InS in R3m by LDA => volume per atom 25 A^3/atom [measured: InS (Pnnm): volume 23.29 Å³/atom (diffraction)]
MnFePt2 in P2/m, on the lattice of MnFeCo2 by PBE (remark: doubtful) => near-Fermi-level density of states (DOS, window half-width ≈ 0.2 eV) 0.968 states/eV per atom
ordered Mg₀.₈Cd₀.₂Se in R3m by PBE+D3(BJ) => E_f -1.1 eV atom⁻¹
Sn2GeSiO8 in Cmm2, -1% biaxial strain in the (001) plane by HSE06@PBE => calculated minimum vertical band gap 3.034 eV
Ge3SiO8 in P2/m by HSE06 => calculated minimum vertical band gap 4.238 eV
SiO₂ in P6₂22, uniaxial [11̄00] strain of +1.5% by non-SCC DFTB (tight binding) => energy difference ΔE with respect to the unstrained lattice 1.136 meV per atom, uniaxial tensile stress (negative in compression) 1.903 GPa
MoSeTe in R3m, (0001) biaxial strain, ε = -1% by PBE+D3(BJ) => calculated minimum vertical band gap 1.227 eV
ordered Hf₀.₅Ti₀.₅B in P2₁/m, (001) biaxial strain, ε = +1% by SCAN => calculated band gap 0.0 eV